compound; symmetry; system; functional; calculated band gap [eV]; measured
cubic lanthanum gallium oxide; -; -; WC; 3.30; LaGaO3 (Pnma): band gap = 4.4 eV
CsCaBiBr6; P-31c; -; HSE06; 4.62; -
BiVCl6; R-3; +1% uniaxial strain along [0001]; LDA; 0.00; -
ordered Sc3Al0.5Ga0.5O; Fmmm; -; r²SCAN; 0.00; -